First-principles data

HSE06 predicts that the (001) face of BaIr4Ge6 (No. 121) (d_slab = 4.5 Å) has a calculated band gap of 0.00 eV.

vdW-DF2 predicts that the (101) face of Ru4CuAl5 (No. 83) (d_slab = 11.0 Å) (remark: doubtful: it includes the strain energy of another functional's geometry) has a surface energy of 2.01 J/m².

AM05 predicts that a neutral calcium-site vacancy (VCa) in CaMg2Cu4 (No. 139) (28-site supercell, all Δμ = 0 relative to the elemental phases) (remark: doubtful: it includes the strain energy of another functional's geometry) has a defect formation energy of 3.45 eV.

r2SCAN+D3(BJ) predicts that a 2D slab of HfPt2S6 (No. 148) (2 ML) has an ionization potential of 6.37 eV.

HSE06 predicts that molybdenum on the vanadium site (Mo_V) in tetragonal rutile VO2 (substitution level 1/8) has a net spin moment of the cell of 9 μB and a largest spin moment on one atom of 1.478 μB.

SCAN+rVV10 predicts that TiNbAl (No. 194) has a calculated band gap of 0.00 eV.

PBEsol gives a neutral lithium interstitial (Li_i) in LaOH (No. 216) (24 atoms/cell) a calculated widest gap near the Fermi level of 2.779 eV and a calculated gap between filled and empty levels of 0.000 eV.

PBEsol predicts that the (100) face of ordered InCl0.6I0.4 (No. 12) (d_slab = 19.0 Å) has an ionization potential of 5.00 eV.

r2SCAN+SOC gives LiAgCu16 (No. 12) (remark: doubtful: it includes the strain energy of another functional's geometry) an energy of formation of 0.02 eV per atom.

HISS predicts that Sc2InS (No. 166) has a calculated band gap of 0.00 eV.

r2SCAN+rVV10 gives a neutral iron-site vacancy (VFe) in Ba3RuFe2O9 (No. 164) (30 atoms/cell) a density of states within about 0.4 eV of the Fermi level of 0.279 states/eV per atom, a spin polarisation near the Fermi level of 80.85 %, a net spin moment of the cell of 16 μB and a largest spin moment on one atom of 3.721 μB.

r2SCAN predicts that a sheet of GeBi2S4 (R-3m) (1 layer) has an electron affinity of 5.05 eV.

r2SCAN predicts that a neutral magnesium antisite on the calcium site (MgCa) in Ca4MgAg3 (No. 123) (32-site supercell, all Δμ = 0 relative to the elemental phases) has a defect formation energy of 0.25 eV.

r2SCAN predicts that a (10-10) film of Ag2CrO2 (about 10 Å thick, with Na for the outermost Ag) has a density of states within about 0.2 eV of the Fermi level of 0.284 states/eV per atom, a spin polarisation near the Fermi level of 75.71 % and a largest spin moment on one atom of 2.527 μB.

HISS predicts that a neutral arsenic-site vacancy (VAs) (site 1 of 4) in In3PAs2 (No. 156) (48 atoms/cell) has a calculated widest gap near the Fermi level of 0.359 eV and a calculated gap between filled and empty levels of 0.000 eV. Experiment gives undoped In3PAs2 (alloy, F-43m) a band gap of 0.7 eV (0 K, transmission edge and photoluminescence).

BEEF-vdW gives the (010) face of VGaO3 (No. 63) (d_slab = 12.1 Å) (remark: not the ground state) a net moment of 0.40 μB per atom.

PBE0 predicts that a neutral silicon-site vacancy (VSi) in Ba2SiS4 (No. 11) (28 atoms/cell) has a calculated widest gap near the Fermi level of 3.448 eV and a calculated gap between filled and empty levels of 3.448 eV.

AM05 predicts that Cu3ScIn2O6 (No. 12) has a volume of 13.6 Å³ per atom.

PET-OMAD-S (machine-learned potential) gives LaTi2Rh2 (No. 139) a volume of 19.4 Å³ per atom.

PBEsol+DMFT predicts that Ni6Co8AlRu (I4/mmm) has a largest lasting moment of a d shell in the paramagnet of 0.769 μB, a largest instantaneous moment of a d shell of 1.593 μB and a mass enhancement of the quasiparticles of 2.090.

LDA predicts that Ta3Pt (No. 223) has an energy of formation of -0.43 eV per atom.

HSE06 predicts that Zr3Fe2Rh (No. 123) has a calculated band gap of 0.00 eV.

r2SCAN+D3(BJ) gives hafnium on the niobium site (HfNb) in NbTe5 (No. 63) (substitution level 1/6) a substitution energy of -1.50 eV.

HSE06 predicts that the (11-20) surface of Hf2ZrVN4 (R3m) (7.9 Å film) (remark: doubtful: it includes the strain energy of another functional's geometry) has a surface energy of 2.53 J/m².

AM05 gives the (100) face of TiRhPtZn (No. 119) (d_slab = 10.0 Å) a work function of 4.24 eV.

r2SCAN+D3(BJ)-ATM gives a 2D slab of WMo3Se4Te4 (No. 8) (1L) a cleavage energy of 0.35 J/m².

r2SCAN+rVV10 gives Cs2TeCl4I2 (No. 139) a calculated widest gap near the Fermi level of 2.078 eV and a calculated gap between filled and empty levels of 2.078 eV.

HSE06 predicts that the (11-20) surface of Cs5CuBi2 (R-3m) (9.7 Å film) has a surface energy of 0.24 J/m².

HSE06 predicts that the (010) face of LaNi2Al5 (No. 71) (d_slab = 17.5 Å) has a calculated band gap of 0.00 eV.

PBEsol gives Y substituting for Sc in Sc2ZnAl (P4/mmm) (25% Y) a density of states within about 0.4 eV of the Fermi level of 0.627 states/eV per atom.

PBEsol predicts that the (110) face of Sr2Ta2O7 (No. 12) (d_slab = 11.2 Å) has a surface energy of 0.60 J/m².

PBEsol+D3 predicts that NaAlSe2 (No. 122) (remark: doubtful: it includes the strain energy of another functional's geometry) has an energy of formation of -1.07 eV per atom.